Calculated properties

Cd3SeTe2 (space group P3m1) (P3m1 chemical order, 17% hetero-pairs) was studied in DFT (PBE), where its calculated Eg equals 0.24 eV. Within HSE06@PBE, ordered Rb0.5Li0.5F (space group C2/c) (ε_[100] = +0.8%, uniaxial) is found to have a calculated smallest valence-to-conduction band gap at the same k-point of 8.631 eV. Within r2SCAN meta-GGA, NiBr2 (space group P-3m1) (1T-type starting structure, octahedral coordination) (remark: doubtful: it includes the strain energy of another functional's geometry) is found to have a relative total energy (P42/mnm phase taken as zero) of -318.9 meV atom⁻¹. FeCo3 (space group C2/m) (+2.4% (001) biaxial strain) was studied in DFT (PBEsol), where its largest Co–ligand distance in the first coordination shell equals 2.546 Å and its strain component in the direction normal to (001) equals -2.631 %. ZrO2 (space group Fm-3m) (keeping the CeO2 lattice) was studied in DFT (PBEsol), where its lowest optical phonon frequency at Γ (imaginary shown as negative) equals -139.0 cm⁻¹. NbSSe (space group P-6m2) (ε_[0001] = -3%, uniaxial) was studied in PBE+D3(BJ), where its mean atomic volume equals 18.8 A^3/atom. Within SevenNet-0 (machine-learned potential), TiMoCo6 (space group P4/mmm) is found to have a mean atomic volume of 11.6 A^3/atom. Within DFT (PBE), ordered Al0.5In0.5GaO3 (space group R3) is found to have a theoretical density of 6.004 g/cm^3, a mean NN distance of 1.951 Å, a cell parameter a of 5.123 Å, a c-axis length of 13.77 Å and an average nearest-neighbor distance at the 6-coordinate Al site of 1.951 Å. Within PET-OMAD-S (machine-learned potential), TaW2 (space group Fmmm) (+1.5% uniaxial strain along [010], other dimensions held) is found to have an E(ε) − E(0) of 3.986 meV atom⁻¹ and a uniaxial stress σ (positive in tension) of 5.219 GPa. ordered Mg0.2Zn0.8O (space group C2/m) was studied in r2SCAN+D4, where its electron effective mass equals 0.25 m₀. Within DFT (PBE), NbAg2KS4 (space group I-42m) (remark: without LO-TO splitting) is found to have a maximum zone-center phonon frequency (no LO-TO splitting) of 401 cm⁻¹. WSi (space group Cmmm) was studied in DFT-LDA, where its formation enthalpy equals 0.13 eV per atom. Li2TaNbO6 (space group Fm-3m) was studied in DFT (PBE), where its mean atomic volume equals 12.4 A^3/atom. Within PBE+D3(BJ), ordered In0.75Ga0.25Se (space group Cm) (ε_[010] = +2.4%, uniaxial) is found to have an E(ε) − E(0) of 2.800 meV atom⁻¹ and a uniaxial stress σ (positive in tension) of 1.309 GPa. ordered InSe0.5S0.5 (space group R3m) (ε_[0001] = -0.75%, uniaxial) was studied in PBE+D3(BJ) (remark: without LO-TO splitting), where its maximum zone-center phonon frequency (no LO-TO splitting) equals 261 cm⁻¹. Within DFT (PBEsol), a two-dimensional crystal of TiS2 (keeping the TiSe2 lattice) (remark: without LO-TO splitting) is found to have a maximum zone-center phonon frequency (no LO-TO splitting) of 359 cm⁻¹. Within DFT (PBEsol), Mg2SnSiN4 (space group I-4) (-1% biaxial strain in the (001) plane) is found to have a calculated smallest valence-to-conduction band gap at the same k-point of 2.422 eV. Within DFT (PBE), Sc2BiN3 (space group Immm) is found to have a lowest optical phonon frequency at Γ (imaginary shown as negative) of -68.71 cm⁻¹. ordered Mg0.5Cd0.5S (space group P3m1) (ε_[1-100] = +0.5%, uniaxial) was studied in HSE06@PBE, where its calculated Eg equals 2.82 eV. Within BLYP, hexagonal TiB2 is found to have a mean atomic volume of 8.8 A^3/atom. When it is measured, the volume is 8.59 Å³/atom (diffraction). CuRb2SbCl6 (space group Fm-3m) was studied in DFT (PBEsol), where its mean atomic volume equals 26.4 A^3/atom. Within DFT (PBE), InNi2Sr2 (space group C2/c) is found to have a mean atomic volume of 24.0 A^3/atom. Within PW91, GaInSc4N6 (space group Pm) (remark: doubtful: it includes the strain energy of another functional's geometry) is found to have a formation enthalpy of -1.21 eV per atom. Within DFT (PBEsol), Li6CSe (space group P-6m2) (at 9 GPa) is found to have a DOS within ~0.2 eV of EF of 0.107 states/eV per atom.